Calculated properties

Calculations on RuPt2Al4 (R-3m) (+2% uniaxial strain along [0001], other dimensions held) with r²SCAN yield a frequency of the lowest Γ-point optical mode (negative values denote imaginary frequencies) of 94.23 1/cm.
With revPBE0, we obtain for CdPb4S5 (R-3m) a mean atomic volume of 25.7 A^3/atom.
With GGA-PBEsol, we obtain for NiAl2 (Fm-3m) a DOS within ~0.4 eV of E_F of 0.451 states/eV per atom and a highest Gamma-point phonon wavenumber of the calculated cell of 335.5 1/cm.
Calculations on cubic zirconium carbide (-2% uniaxial deformation along [111]) with HSEsol yield a mean atomic volume of 12.6 A^3/atom. Experiment gives unstrained ZrC (Fm-3m) a volume of 12.98 Å³/atom (298 K, diffraction).
Calculations on InTlKBr3 (Imm2) with GGA-PBEsol yield a highest Gamma-point phonon wavenumber of the calculated cell of 122.9 1/cm and an energy of mixing ΔE_mix (reference states: KTl2Br3 and KIn2Br3, both in space group Immm) of 0.103 meV/atom.
Calculations on AgNiIr10 (I4/mmm) with PBEsol+DMFT yield a largest long-lived d-shell local moment in the paramagnetic state of 0.190 μ_B, a largest instantaneous d-shell moment m_inst of 1.040 μ_B and a mass enhancement m*/m of 1.090.
With vdW-DF-cx, we obtain for SrLi2Na2P2 (R-3m) (remark: doubtful: it includes the strain energy of another functional's geometry) a formation energy of -0.73 eV per atom.
With N12, we obtain for Ni2PtCo5 (I4/mmm) a mean atomic volume of 11.1 A^3/atom.